Simulation summary

DFT-r2SCAN run on AlN5Sc2Y2 (Cm, #8), neutral nitrogen-site vacancy (VN) (next to 1 Al), 30-atom supercell finished: theoretical widest band gap in the vicinity of the Fermi level = 0.450 eV, theoretical E_gap (HOMO-LUMO) = 0.000 eV
HSEsol run on (11-20)-oriented ordered Sn0.25Si0.75 surface (R3m, #160), hydrogen-terminated film, 8.1 Å thick finished: theoretical minimum direct band gap = 1.712 eV
rev-vdW-DF2 run on Ge4S2SeTe (Pm) finished: average interlayer spacing = 11.23 Å
vdW-DF-C09 run on (11-20)-oriented CdPbSSe surface (R3m, #160), t_film = 4.1 Å finished: theoretical minimum direct band gap = 2.254 eV
DFT-PBE run on (010)-oriented O7Sc2SiTi surface (Cm, #8), t_film = 13.0 Å finished: electron affinity χ = 2.52 eV
DFT (LDA) run on HfNbSi8Ta6 (Amm2, #38) (remark: doubtful: it includes the strain energy of another functional's geometry) finished: E_mix (ref. NbTa3Si4 and HfTa3Si4, both Pmm2) = 0.389 meV atom⁻¹
rev-vdW-DF2 run on chromic chloride (P3212, #153), neutral chromium-site vacancy (VCr) (site 1 of 2), 24-atom supercell finished: M_tot per cell = 12 Bohr magnetons, highest spin magnetic moment among all atomic sites = 2.819 Bohr magnetons
DFT-PBE run on (110)-oriented chromium disilicide surface (I4/mmm, #139), t_film = 10.9 Å (remark: doubtful) finished: density of states within about 0.2 eV of the Fermi energy = 0.649 states/eV per atom
DFT-PBEsol run on Ge2STe (Cm), (010) surface, 4.0 Å film (remark: doubtful: it includes the strain energy of another functional's geometry) finished: specific surface energy = 0.28 J m-2
SevenNet-l3i5+D3(BJ) (machine-learned potential) run on silver indium ditelluride (I-42d, #122) finished: stiffness matrix element C44 = 12.61 GPa, Poisson's ratio (Hill) = 0.386, isotropic aggregate VP = 2.950 km s⁻¹, shear sound speed (polycrystalline) = 1.269 km s⁻¹, elastic-constant Debye temperature TD = 132.6 K; vs experiment: longitudinal speed of sound = 3.12 km/s (at room temperature, by ultrasonic pulse-echo, on a polycrystal), transverse speed of sound = 1.516 km/s (diamond-like, ceramic, ultrasonic resonance interference), Debye temperature = 156 K (calorimetric, low-temperature heat capacity)
DFT (LDA) run on CSi3 (P3m1, #156) finished: theoretical bandgap = 0.00 eV
DFT-r2SCAN run on B3Fe2W (Amm2, #38) finished: density of states within about 0.4 eV of the Fermi energy = 0.449 states/eV per atom, spin polarization around the Fermi energy = -20.30 %, highest spin magnetic moment among all atomic sites = 2.139 Bohr magnetons
DFT-r2SCAN run on Bi2GeTe4 (R-3m, #166) finished: theoretical minimum direct band gap = 0.725 eV; vs experiment: band gap = 0.18 eV
vdW-DF-C09 run on (11-20)-oriented CdMgO3Zn surface (P3m1, #156), t_film = 6.7 Å finished: theoretical minimum direct band gap = 1.482 eV
PBE+D3(BJ) run on Hf2SSe2Te (P3m1), neutral S vacancy, 24-atom cell finished: average outward breathing displacement of the defect's nearest neighbours = 0.032 Å, greatest distance moved by any host atom = 0.036 Å
DFT (LDA) run on 3C-SiC (F-43m), (110) surface, 9.3 Å film, hydrogen-capped finished: electron affinity χ = 3.27 eV
PBE+D3(BJ) run on Mo2NbS8W (Cm, #8) finished: E_f = -1.05 eV/atom
DFT-PBE run on Ge4NbTi (C2, #5), scandium on the titanium site (ScTi), 1 out of 5 finished: ΔE_sub = -0.65 eV
optB88-vdW run on Al5Ni (Cmmm, #65) finished: density of states within about 0.4 eV of the Fermi energy = 0.442 states/eV per atom
optB88-vdW run on tungsten sulfide selenide (P-3m1, #164), nanosheet, thickness of 3 layers (remark: doubtful) finished: electron affinity χ = 3.80 eV
rev-vdW-DF2 run on (010)-oriented ordered WGe0.5Si1.5 surface (Amm2, #38), t_film = 6.9 Å (remark: doubtful) finished: density of states within about 0.2 eV of the Fermi energy = 0.644 states/eV per atom
DFT-PBE run on iron diindium tetrasulfide (I41/amd, #141), gold on the iron site (AuFe), 1 out of 4 finished: ΔE_sub = 0.53 eV
rev-vdW-DF2 run on SnSiGe2 (R3m), (11-20) surface, 4.2 Å film, hydrogen-capped finished: IP = 5.14 eV
DFT-r2SCAN run on Al4AsP2Sb (R3m, #160), germanium on the phosphorus site (GeP) (site 1 of 2), 1 out of 8 finished: theoretical widest band gap in the vicinity of the Fermi level = 0.750 eV, theoretical E_gap (HOMO-LUMO) = 0.000 eV
DFT-r2SCAN run on (001)-oriented rock-salt yttrium monoarsenide surface, t_film = 17.2 Å finished: density of states within about 0.2 eV of the Fermi energy = 0.048 states/eV per atom
DFT-r2SCAN run on ordered Ga0.5Al0.5N (R3m, #160) finished: mean high-frequency relative permittivity = 4.810, polarization-averaged long-wavelength refractive index = 2.193, birefringence (ne − no) = -0.002; vs experiment: Ga0.5Al0.5N (alloy, P63mc): electronic permittivity = 4.4 (film, in the basal plane, infrared ellipsometry)
DFT (LDA) run on (100)-oriented ordered Mg0.6Zn0.4O surface (C2/m, #12), t_film = 17.3 Å finished: electron affinity χ = 3.94 eV
DFT-PBE run on FeNiZnSn (P4mm), (110) surface, 8.6 Å film finished: net magnetic moment μ = 0.67 Bohr magnetons per atom
r2SCANh run on titanium(IV) oxide (Fd-3m, #227) finished: theoretical widest band gap in the vicinity of the Fermi level = 4.564 eV, theoretical E_gap (HOMO-LUMO) = 4.564 eV; vs experiment: TiO2 (phase not stated): band gap = 3.03 eV (0 K, direct)
WC run on γ-CsPbI3 (Pnma), (010) surface, 4.9 Å film finished: electron affinity χ = 2.73 eV
DFT-PBE run on InGa3As4 (Cm), (010) surface, 8.3 Å film finished: mean NN distance = 2.488 Å, film thickness measured between the outermost atomic centers = 6.913 Å, shortest nearest-neighbor distance = 2.439 Å
DFT-PBEsol run on Al2InP3 (P3m1, #156), neutral aluminum-site vacancy (VAl) (site 2 of 2), 24-atom supercell finished: greatest distance moved by any host atom = 0.147 Å